compound	space group	case	functional	remark	result	lab value
CeCoSb2	P4/nmm	(101) surface, 11.8 Å film	DFT-PBEsol	-	electronic DOS in a window of about ±0.2 eV centered on the Fermi energy 1.331 states/eV per atom; spin polarization around the Fermi energy 16.72 %; maximum local spin moment 1.040 μ_B	-
NbWMo2	F-43m	(110) surface, 4.5 Å film	r2SCAN+SOC	-	electronic DOS in a window of about ±0.2 eV centered on the Fermi energy 0.974 states/eV per atom	-
hexagonal CoNiAs(10-10) surface	P-62m, #189	5.2 Å thick	AM05	-	electronic DOS in a window of about ±0.2 eV centered on the Fermi energy 1.069 states/eV per atom	-
tetragonal NbCrN(110) surface	P4/nmm, #129	8.5 Å thick	optB88-vdW	-	electronic DOS in a window of about ±0.2 eV centered on the Fermi energy 0.455 states/eV per atom	-
tetragonal NbRh<sub>2</sub>Al<sub>3</sub>(110) surface	P4/mmm, #123	6.2 Å thick	MS-PBEl	-	electronic DOS in a window of about ±0.2 eV centered on the Fermi energy 0.700 states/eV per atom	-
HfTaS₂Se₂	Cm, #8	freestanding sheet, 2-layer-thick film	r2SCAN+SOC	-	electronic DOS in a window of about ±0.2 eV centered on the Fermi energy 0.378 states/eV per atom	-
monoclinic WAs<sub>2</sub> (tungsten diarsenide)	C2/m, #12	(010) surface plane, 6.6 Å thick	DFT-r2SCAN	-	electronic DOS in a window of about ±0.2 eV centered on the Fermi energy 0.498 states/eV per atom	-
tetragonal TiPt<sub>2</sub>Al(110) surface	P4/mmm, #123	4.0 Å thick	HISS+SOC	-	electronic DOS in a window of about ±0.2 eV centered on the Fermi energy 0.470 states/eV per atom	-
Pt<sub>4</sub>Pd<sub>5</sub>Zn<sub>4</sub>	-	thin film exposing the (110) face, about 14 Å thick, orientation given in the ordered crystal's axes, with iridium in place of the outermost platinum	DFT-HSE06	-	electronic DOS in a window of about ±0.2 eV centered on the Fermi energy 0.365 states/eV per atom; spin polarization around the Fermi energy -9.10 %; maximum local spin moment 0.971 μ_B	-
monoclinic ordered W<sub>0.5</sub>Mo<sub>0.5</sub>Si<sub>0.5</sub>Ge<sub>1.5</sub>(010) surface	Cm, #8	4.9 Å thick	DFT-PBEsol	-	electronic DOS in a window of about ±0.2 eV centered on the Fermi energy 0.482 states/eV per atom	-
tetragonal Ir<sub>3</sub>CuAl<sub>4</sub>(110) surface	P4/mmm, #123	4.2 Å thick	DFT-r2SCAN	doubtful	electronic DOS in a window of about ±0.2 eV centered on the Fermi energy 0.495 states/eV per atom	-
Fe2B	I4/mcm	-	DFT-r2SCAN	-	electronic DOS in a window of about ±0.2 eV centered on the Fermi energy 0.464 states/eV per atom; spin polarization around the Fermi energy -52.81 %; maximum local spin moment 2.499 μ_B	ordered moment = 1.9 μB (tetragonal CuAl2-type, for Fe)
orthorhombic Ba<sub>3</sub>Pd<sub>2</sub>Ga<sub>2</sub>(100) surface	Immm, #71	8.7 Å thick	HSE12	-	electronic DOS in a window of about ±0.2 eV centered on the Fermi energy 0.562 states/eV per atom	-
tetragonal TaNbPd(100) surface	P4/nmm, #129	8.2 Å thick	r2SCAN+SOC	-	electronic DOS in a window of about ±0.2 eV centered on the Fermi energy 0.887 states/eV per atom	-
tetragonal V<sub>5</sub>Al<sub>3</sub>(100) surface	I-4m2, #119	9.2 Å thick	DFT-r2SCAN	-	electronic DOS in a window of about ±0.2 eV centered on the Fermi energy 0.832 states/eV per atom	-
hexagonal La<sub>6</sub>AlTe<sub>2</sub>	P-62m, #189	-	DFT-HSE06	-	electronic DOS in a window of about ±0.2 eV centered on the Fermi energy 1.080 states/eV per atom	-
hexagonal Nb<sub>2</sub>CN(11-20) surface	P-6m2, #187	6.0 Å thick	DFT-r2SCAN	-	electronic DOS in a window of about ±0.2 eV centered on the Fermi energy 0.587 states/eV per atom	-
tetragonal Ta<sub>8</sub>Rh(100) surface	I4/mmm, #139	9.7 Å thick	DFT-HSE06	-	electronic DOS in a window of about ±0.2 eV centered on the Fermi energy 0.676 states/eV per atom	-
NbRhNi2	Pmmn	-	DFT-HSE06	-	electronic DOS in a window of about ±0.2 eV centered on the Fermi energy 0.294 states/eV per atom	-
monoclinic Y<sub>5</sub>SiSe<sub>5</sub>(100) surface	C2/m, #12	6.1 Å thick	r2SCAN+SOC	-	electronic DOS in a window of about ±0.2 eV centered on the Fermi energy 0.249 states/eV per atom	-
hcp elemental barium(0001) surface	P6<sub>3</sub>/mmc, #194	10.7 Å thick	MS-PBEl	-	electronic DOS in a window of about ±0.2 eV centered on the Fermi energy 2.267 states/eV per atom	-
cubic WFe<sub>3</sub>(111) surface	Pm-3m, #221	6.2 Å thick	DFT-r2SCAN	-	electronic DOS in a window of about ±0.2 eV centered on the Fermi energy 1.243 states/eV per atom; spin polarization around the Fermi energy -61.82 %; maximum local spin moment 2.247 μ_B	-
tetragonal TaPd(110) surface	P4/nmm, #129	4.6 Å thick	DFT-HSE06	-	electronic DOS in a window of about ±0.2 eV centered on the Fermi energy 0.714 states/eV per atom	-
tetragonal LaRuNiGa<sub>2</sub>(100) surface	P4/nmm, #129	4.3 Å thick	r2SCAN+rVV10	doubtful	electronic DOS in a window of about ±0.2 eV centered on the Fermi energy 0.439 states/eV per atom	-
orthorhombic TaRhP(001) surface	Pnma, #62	14.3 Å thick	DFT-PBEsol	-	electronic DOS in a window of about ±0.2 eV centered on the Fermi energy 0.715 states/eV per atom	-
orthorhombic MoP<sub>2</sub> (molybdenum diphosphide)	Cmc2<sub>1</sub>, #36	(100) surface plane, 4.7 Å thick	HISS	-	electronic DOS in a window of about ±0.2 eV centered on the Fermi energy 0.420 states/eV per atom	-
orthorhombic ZrInSb<sub>2</sub>(010) surface	Amm2, #38	4.0 Å thick	DFT-PBEsol	-	electronic DOS in a window of about ±0.2 eV centered on the Fermi energy 0.780 states/eV per atom	-
Hf3VAl2C2	P3m1	-	DFT-HSE06	-	electronic DOS in a window of about ±0.2 eV centered on the Fermi energy 0.307 states/eV per atom	-
tetragonal VPd<sub>2</sub>Cu(110) surface	P4/mmm, #123	5.8 Å thick	DFT-HSE06	-	electronic DOS in a window of about ±0.2 eV centered on the Fermi energy 0.592 states/eV per atom	-
Sc8Te	P-62m	(10-10) surface, 21.7 Å film	DFT (LDA)	-	electronic DOS in a window of about ±0.2 eV centered on the Fermi energy 1.410 states/eV per atom	-
tetragonal TiAu<sub>3</sub>Zn<sub>2</sub>(110) surface	P4/mmm, #123	10.8 Å thick	SCAN+rVV10	-	electronic DOS in a window of about ±0.2 eV centered on the Fermi energy 0.476 states/eV per atom; maximum local spin moment 1.068 μ_B	-
tetragonal TaAu<sub>4</sub>(110) surface	I4/mmm, #139	8.2 Å thick	r2SCAN+D3(BJ)	-	electronic DOS in a window of about ±0.2 eV centered on the Fermi energy 0.557 states/eV per atom	-